Calculated properties

Compound  Space group  System  Functional  Remark  Result  observed
ordered MoS0.5Se1.5  P-1  -  rev-vdW-DF2  doubtful: it includes the strain energy of another functional's geometry  ΔEf -0.63 eV atom⁻¹  -
2H-SiC  P63mc  +1.2% uniaxial strain along [1-100]  DFT (LDA)  -  average volume per atom 10.3 Å³ per atom  unstrained SiC (P63mc): volume 10.34 Å³/atom (diffraction)
VCu3SSe3  R3m  -  DFT-HSE06  -  min. optical phonon freq. at Γ (imag. as negative) 71.69 cm-1  -
AgMgSe2O6  C2/m  -  SevenNet-l3i5 (machine-learned potential)  -  modulus of rigidity (Hill average) 14.73 GPa; E_VRH 39.26 GPa; VRH Poisson's ratio 0.332; longitudinal wave velocity of the polycrystalline aggregate 3.799 km/s; polycrystalline transverse sound velocity 1.904 km/s; elastic Debye temperature θD 253.5 K  -
ScVO4 (scandium orthovanadate)  Cmcm  -  DFT-HSE06  -  calculated direct gap Eg,dir 4.581 eV  ScVO4 (I41/amd): optical gap 3.49 eV (77 K, lowest band of the luminescence excitation spectrum)
D019 InTi3  P63/mmc  -  DFT-r2SCAN  -  resistivity ρ at 300 K 68.0 μΩ cm  -
Sc2Te2S  C2/c  -  DFT-r2SCAN  -  maximum phonon frequency at Γ (simulation cell) 296.2 cm-1; ΔE_mix vs. C2/c Sc2S3 and C2/c Sc2Te3 66.17 meV per atom  -
GaAgSeTe  I212121  -  BEEF-vdW  -  average volume per atom 29.4 Å³ per atom  -
Sc2Sr3O6  I4/mmm  -  TASK  -  calculated E_gap 4.15 eV  -
TaWNb2C4  Cm  -  PET-OMat-S (machine-learned potential)  -  min. optical phonon freq. at Γ (imag. as negative) 127.7 cm-1  -
θ-aluminum(III) oxide  C2/m  -  PET-MAD-S 1.6 (machine-learned potential)  -  average volume per atom 9.4 Å³ per atom  volume 9.37 Å³/atom (diffraction)
RhCu2Ag2  C2/m  -  DFT-PBEsol  -  ΔEf 0.17 eV atom⁻¹  -
Ga2CdBa2O6  C2/m  -  DFT-PBEsol  -  me* 0.34 m₀  -
rutile iridium(IV) oxide  -  (110) biaxial strain, ε = -3.6%  PET-OMAD-S (machine-learned potential)  -  average volume per atom 10.0 Å³ per atom  unstrained IrO2 (P42/mnm): volume 10.68 Å³/atom (diffraction)
Ga4B3As7  R3m  -  DFT-r2SCAN  without LO-TO splitting  highest Γ-point phonon frequency 647 cm-1  -
TlAgK2I4  P2/m  -  DFT-PBEsol  -  me* 0.40 m₀  -
PbHgCu2SSe3  Cm  lattice parameters set to Cu2HgGeSSe3 values  DFT-r2SCAN  -  average nearest-neighbor distance 2.336 Å; mean bond length between the Pb site and its 4 nearest neighbours 2.612 Å  -
ordered Mg0.25Hg0.75S0.5Se0.25Te0.25  Cm  -  MACE-MPA-0 (machine-learned potential)  -  average volume per atom 29.4 Å³ per atom  -
ordered BeZn0.5Cd0.5S2  Pm  lattice parameters set to Be2ZnCdSe4 values  DFT-r2SCAN  -  min. optical phonon freq. at Γ (imag. as negative) 71.95 cm-1; mean electronic dielectric constant ε∞ 5.199; zero-frequency electronic refractive index (directional average) 2.280  -
Cd2YbSb2  P-3m1  -  rVV10  -  average volume per atom 29.7 Å³ per atom  -
ordered BaRh2GeAs0.5P0.5  Amm2  -  DFT-PBEsol  -  B0 82 GPa  -
NbRh3Al2  P4/mmm  -  DFT-PBEsol  -  B0 225 GPa  -
BiAgSrBa  F-43m  (111) biaxial strain, ε = +3%  DFT-r2SCAN  -  average volume per atom 36.3 Å³ per atom  -
Fr2Ga2P2O  C2/m  on the lattice of Fr2Ga2As2O  DFT-r2SCAN  without LO-TO splitting  highest Γ-point phonon frequency 590 cm-1  -
ordered Mg0.25Cd0.75S0.5Te0.5  P3m1  -  HSE12s  -  me* 0.17 m₀  -
ScY4  I4/m  -  WC  -  mean density of states in a window of roughly ±0.2 eV centred on EF 1.739 states/eV per atom  -
NiCoZr2  P21/m  (001) biaxial strain, ε = +0.5%  SCAN+rVV10  -  mean density of states in a window of roughly ±0.2 eV centred on EF 0.810 states/eV per atom  -
CaAl2Te2Se2  Pnc2  on the lattice of SrAl2Te2Se2  PBE0  -  calculated E_gap 3.50 eV  -
Co2TaMg  P4/mmm  -  DFT-HSE06  -  calculated E_gap 0.00 eV  -
Ge5Si  P21  -  GFN1-xTB (tight binding)  -  modulus of rigidity (Hill average) 38.19 GPa; E_VRH 94.28 GPa; VRH Poisson's ratio 0.234; hardness (Vickers, empirical estimate) 5.767 GPa; longitudinal wave velocity of the polycrystalline aggregate 4.726 km/s; polycrystalline transverse sound velocity 2.784 km/s  -
BaO4  C2/c  -  DFT (LDA)  -  average volume per atom 12.9 Å³ per atom  -
Sn3CoMn2  Cmmm  -  HSEsol  -  calculated E_gap 0.00 eV  -